First-principles data

| formula | space group | functional | remark | volume [Å^3/atom] | lab value |
|---|---|---|---|---|---|
| rock-salt TaC | Fm3̄m, no. 225 | PBE | - | 11.2 | volume 11.04 Å³/atom (diffraction) |
| OsRu₃GeSn₃ | P1, no. 1 | PBEsol | - | 16.3 | - |
| chalcopyrite In₀.₅Ga₀.₅P | I4̄2d, no. 122 | PBEsol | - | 22.5 | - |
| rock-salt AlAs | Fm-3m | PBE | - | 18.8 | AlAs (F-43m): volume 22.67 Å³/atom (diffraction) |
| NaLiGe₂Ta₂O₁₀ | C2, no. 5 | PBEsol | - | 12.5 | - |
| TiCo₆Si₂Ge₄ | P6̄m2, no. 187 | PET-OMat-S (machine-learned potential) | - | 12.6 | - |
| SrIn₂SbP | P6₃mc, no. 186 | PBE | - | 31.0 | - |
| B1 LiCl | - | PET-OMAD-S+D3(BJ) (machine-learned potential) | - | 15.4 | volume 17.00 Å³/atom (diffraction) |
| PdNiGe₂ | Pmc2₁, no. 26 | LDA | - | 14.1 | - |
| Ca₂LiAl₃ | C2/m, no. 12 | SevenNet-0 (machine-learned potential) | - | 22.0 | - |
| ZrTiN | Pmn21 | LDA | - | 13.6 | - |
| InAlAsSb | P3m1, no. 156 | r2SCAN | - | 28.9 | - |
| B2 MgAg | - | r2SCAN | - | 18.1 | volume 18.16 Å³/atom (diffraction) |
| Cd₂Hg₃SeTe₄ | Imm2, no. 44 | Stillinger-Weber (force field) | - | 32.6 | - |
| ordered Mg₀.₂₅Cd₀.₇₅O | Pm3̄m, no. 221 | PET-OMat-S (machine-learned potential) | - | 12.9 | - |
| Cd₂Zn₃Se₂Te₃ | R3m, no. 160 | Stillinger-Weber (force field) | - | 28.1 | - |
| Ni₂AlSb | Pmn2₁, no. 31 | LDA | - | 14.0 | - |
| Ag₂In₅ | C2/m, no. 12 | PET-MAD-S 1.6 (machine-learned potential) | - | 22.5 | - |
| HfZrSeS₅ | Pm, no. 6 | PBE+D3(BJ) | - | 20.6 | - |
| Si2CGe | Pmn21 | PBEsol | - | 14.7 | - |
| Cd2Zn3O5 | Cm | PBEsol | - | 13.4 | - |
| GdCl3 | P63/m | MACE-MPA-0 (machine-learned potential) | - | 25.4 | volume 24.09 Å³/atom (diffraction) |
| ZrO₂ | P4₂/nmc, no. 137 | rigid-ion Morse (force field) | doubtful | 11.0 | volume 11.16 Å³/atom (diffraction) |
| HfSeTe | Cm, no. 8 | PBE+D3(BJ) | - | 26.7 | - |
| Ba₂TiZrO₆ | P4/mmm, no. 123 | rigid-ion Morse (force field) | - | 13.8 | - |
| ordered Hf₀.₅Zr₀.₅O₂ | P2₁2₁2₁, no. 19 | PBEsol | - | 11.5 | - |
| ordered Ge₀.₃Si₀.₇ | Imm2, no. 44 | r2SCAN | - | 20.8 | - |
| ordered In₀.₇₅Ga₀.₂₅Te | P1̄, no. 2 | PBEsol | - | 28.1 | - |
| Li₂SnN₂ | P3̄m1, no. 164 | PBE | - | 10.3 | - |
| LuRu₂Si₂ | I4/mmm, no. 139 | PET-OMAD-S (machine-learned potential) | - | 15.9 | volume 16.06 Å³/atom (diffraction) |
| orthorhombic CsPbBr₃ | - | PET-OMAD-S+D3(BJ) (machine-learned potential) | - | 34.3 | volume 39.66 Å³/atom (293 K, diffraction) |
| TaNbC2 | R-3m | PET-OMAD-S (machine-learned potential) | - | 11.0 | - |